Simulation summary

Crystal	Symmetry	measured	Method	Cell volume per atom [Å³ per atom]
Li3Ga2	R-3m	volume = 15.30 Å³/atom (diffraction)	DFT-PBE	15.3
Cu2CdO2	C2/c	-	DFT-r2SCAN	13.2
Mg2Ni3GaO8	R3m	-	DFT-r2SCAN	9.8
ordered Rb0.5K0.5Cl	Fm-3m	-	DFT-r2SCAN	28.7
Si2H5Cl3	P2_1	-	r2SCAN+D4	18.6
Li2Ti3O6	Cmc2_1	-	r2SCAN+U	10.4
ordered Sn0.5Ge0.5S	P6_3mc	-	r2SCAN+rVV10	23.6
Zr2TiVO8	I-42m	-	DFT-r2SCAN	10.5
Cs2LiAl3F12	R-3m	volume = 13.71 Å³/atom (diffraction)	DFT-PBE	14.4
NiCr2Se4	C2/m	-	r2SCAN+rVV10	18.4
CsPb2InSe6	P1	-	HSEsol	32.6
TlAuHfSe3	Cmcm	-	DFT-r2SCAN	26.1
CuTeCl	Pm	-	r2SCAN+rVV10	25.2
Cs3Pt2Sc3S10	Cm	-	r2SCAN+rVV10	26.2
Pd4HgZn2Sn	P4/mmm	-	DFT-r2SCAN	15.9
Os2MnSi	Fm-3m	-	DFT-r2SCAN	12.9